Computed values

Crystal	Space group	System	Functional	Remark	Result	expt.
RuTa2O7F	Cmmm	-	r2SCAN	-	phonon MFP at 50% of cumulative κ_L at 300 K from the Boltzmann transport equation with r2SCAN 27.7 nm; four-phonon contribution to the total scattering rate of heat-carrying phonons at 300 K (BTE, r2SCAN) 8.0 %	-
Mg2PbSiP4	I-4	-	DD-r²SCANH with spin-orbit coupling	-	excess of the smallest direct bandgap over the fundamental bandgap at the DD-r2SCANH level 0.48 eV	-
Ag4Zn3Al2	P-1	(0 1 0) surface	r2SCAN	-	work function Φ 4.31 eV	-
CsMgSbTe3	Cmc21	-	r²SCAN+rVV10	-	theoretical band-gap energy 0.73 eV	-
SrNiN	P42/mmc	-	r2SCAN	-	formation enthalpy -0.64 eV atom⁻¹	-
Cu2CdSiSeS3	Cm	-	r²SCAN+rVV10	-	magnetization M 0.00 μB per atom	-
Mn3FeGe2	Ibam	-	r²SCAN, with independent particles	-	extinction coefficient κ of the film at a wavelength of 365 nm 2.32; film n at 365 nm 2.22	-
CaPdAlSi2	I-4m2	-	r2SCAN	-	λ⟨ω²⟩ (r2SCAN, with any SOC correction) 185 meV²; ω_log (r2SCAN, with any SOC correction) 17.0 meV; clean-limit depairing current density 0.00 MA/cm²	-
CuMg4O5	I4/mmm	-	r2SCAN	-	theoretical band-gap energy 0.00 eV	-
Li3Nb3TeO12	P1	-	r2SCAN	-	formation enthalpy -2.42 eV atom⁻¹	-
Hf3AlN	Cmcm	-	r2SCAN	-	current spin polarization P (majority minus minority) 0.00 %; minimum plasma frequency over all directions 1.84 eV; largest principal plasma frequency 5.62 eV; resistivity scaling figure of merit ρ_0 × λ 15.6 10⁻¹⁶ Ω m²; resistivity × electron MFP, best axis 8.2 10⁻¹⁶ Ω m²; (ρλ)_max (worst axis) 57.6 10⁻¹⁶ Ω m²	-
Ag2InGaSe4	I-4	-	r²SCAN's bands fitted to HSE06's (with spin-orbit coupling)	-	HSE06 band gap of the underlying bands, including spin–orbit coupling 1.14 eV	-
CaZnAl3	I4mm	(1 1 0) surface	r2SCAN	-	work function Φ 3.87 eV	-
PuIr3B2	P6/mmm	-	r²SCAN, with independent particles	-	extinction coefficient κ of the film at a wavelength of 193 nm 1.97; film n at 193 nm 2.19; thickness for OD 3 at 193 nm 53 nm	-
CdGaAlSe4	I-4	(1 0 1) surface	r2SCAN	may be polar	surface energy σ 0.46 J/m2	-
Zr2Al3	Fdd2	-	r2SCAN	-	formation enthalpy -0.57 eV atom⁻¹	formation enthalpy = -298 kJ/mol, or -0.6177 eV/atom (orthorhombic Al3Zr2 type (oF40), 298 K, solution calorimetry in liquid Al)